TiTa₈ (No. 139); DFT-r2SCAN; volume per atom: 17.9 Å3/atom
NaCaPaO₄ (No. 74); DFT-r2SCAN; volume per atom: 16.6 Å3/atom
Mg(HF)₂(AsF₆)₂ (No. 2); r2SCAN+rVV10; volume per atom: 11.8 Å3/atom
CaAg₆Ga₆ (No. 71); DFT-r2SCAN; volume per atom: 17.8 Å3/atom
matlockite-type SrIF; r2SCAN+rVV10; volume per atom: 26.4 Å3/atom
Ba6PdAu (P-31c); DFT-r2SCAN; volume per atom: 52.4 Å3/atom
Mg6AlSn (Amm2); DFT-r2SCAN; volume per atom: 21.6 Å3/atom
Sr2Pt3O9 (I23); DFT-r2SCAN; volume per atom: 14.3 Å3/atom
CaMgAu₄Zn₂ (No. 166); DFT-r2SCAN; volume per atom: 18.6 Å3/atom
alpha-YbAlB₄; DFT-r2SCAN; volume per atom: 9.9 Å3/atom; vs observed: volume 9.93 Å³/atom (298 K, diffraction)
KEuHgSb (No. 216); r2SCAN+rVV10; volume per atom: 31.0 Å3/atom
BaPuTiO₆ (No. 163); DFT-r2SCAN; volume per atom: 16.0 Å3/atom